{"compound": "ordered HgAs1.5P0.5", "space_group": "Pc, No. 7", "method": "HSE06", "calculated energy gap [eV]": 1.07}
{"compound": "Nb2MgO4", "space_group": "Pnnm, No. 58", "method": "HSE06", "calculated energy gap [eV]": 2.19}
{"compound": "Cs2MoSiN4", "space_group": "F-43m", "method": "HSE06", "calculated energy gap [eV]": 3.03}
{"compound": "ordered ZnZr0.9375Ti0.0625N2", "space_group": "P3m1, No. 156", "method": "r2SCAN", "calculated energy gap [eV]": 2.22}
{"compound": "α-quartz GeO2", "space_group": "P3121", "method": "B3LYP", "calculated energy gap [eV]": 5.51, "lab value": "band gap 6.6 eV (hexagonal, quartz type)"}
{"compound": "Ta10Sb5As2Te", "space_group": "Pm", "method": "r2SCAN+rVV10", "calculated energy gap [eV]": 0.00}
{"compound": "LaAlWO6", "space_group": "P312", "method": "r2SCAN", "calculated energy gap [eV]": 3.54}
{"compound": "Ni3CuO7", "space_group": "P-1, No. 2", "method": "r2SCAN", "calculated energy gap [eV]": 0.40}
{"compound": "chalcopyrite SnZnAs2", "space_group": "I-42d, No. 122", "method": "HSE06", "calculated energy gap [eV]": 0.67, "lab value": "band gap 0.73 eV"}
{"compound": "Sr2AlRhO6", "space_group": "Cm", "method": "r2SCAN", "calculated energy gap [eV]": 0.00}
{"compound": "MoV2H", "space_group": "I-4m2, No. 119", "method": "r2SCAN", "calculated energy gap [eV]": 0.00}
{"compound": "CaCu5-type YCu5", "space_group": "P6/mmm", "method": "r2SCAN", "calculated energy gap [eV]": 0.00}
{"compound": "NbSbO5", "space_group": "Imma, No. 74", "method": "HSE06", "calculated energy gap [eV]": 3.52}
{"compound": "TiGeO4", "space_group": "I4_1md, No. 109", "method": "HSE06", "calculated energy gap [eV]": 3.20}
{"compound": "Ir2Rh", "space_group": "Pnma, No. 62", "method": "HSE06", "calculated energy gap [eV]": 0.00}
{"compound": "TiCdCu2Te4", "space_group": "I-42m, No. 121", "method": "r2SCANh", "calculated energy gap [eV]": 1.06}
{"compound": "ordered Hg0.5Cd0.5I2", "space_group": "I-4, No. 82", "system": "start: r²SCAN", "method": "GW (G0W0 from r2SCAN)", "calculated energy gap [eV]": 3.45}
{"compound": "GeSe2", "space_group": "I4_1/acd, No. 142", "method": "HSE06+D3", "calculated energy gap [eV]": 2.48, "lab value": "GeSe2 (amorphous): optical gap 2.2 eV (optical absorption)"}
{"compound": "Li2W4O8I3Br7", "space_group": "P-1", "method": "G0W0 with spin-orbit coupling", "calculated energy gap [eV]": 1.25}
{"compound": "RhCoSe3", "space_group": "R-3, No. 148", "method": "HSE06", "calculated energy gap [eV]": 0.11}
{"compound": "YTlTe4", "space_group": "P4/nmm, No. 129", "method": "HSE06", "calculated energy gap [eV]": 0.00}
{"compound": "Zn2SiO4 phase II", "method": "G0W0 with spin-orbit coupling", "calculated energy gap [eV]": 5.61, "lab value": "Zn2SiO4 (willemite, R-3): band gap 5.4 eV"}
{"compound": "Rb2KBa2W2O8(AsO4)", "space_group": "P-1", "method": "r2SCAN0", "calculated energy gap [eV]": 6.58}
{"compound": "MgSiAs2", "space_group": "Pna21", "method": "HSE06", "calculated energy gap [eV]": 2.08, "lab value": "MgSiAs2 (I-42d): band gap 1.83 eV"}